DFT results

The (100) facet of magnesium copper selenide MgCuSe₂ (Pmn2₁, orthorhombic) (6.0-Å-thick slab) was studied in DFT-PBEsol, where its surface formation energy equals 0.45 J/m².

The (11-20) facet of gold aluminum telluride AuAlTe₂ (R3m, rhombohedral) (4.5-Å-thick slab) was studied in revPBE+D3(BJ), where its conduction band minimum below the vacuum level equals 3.35 eV.

A two-dimensional structure of molybdenum tungsten sulfide MoWS₄ (Cm, monoclinic) (2-layer) was studied in DFT (LDA) (remark: doubtful), where its ionisation energy equals 5.51 eV.

Within r2SCAN+D3(BJ), ThTe₂I₂ (C2/m, monoclinic) is found to have a mean atomic volume of 40.4 Å³ per atom. Experimentally, ThTe2I2 (C2/m) has a volume of 39.44 Å³/atom (diffraction).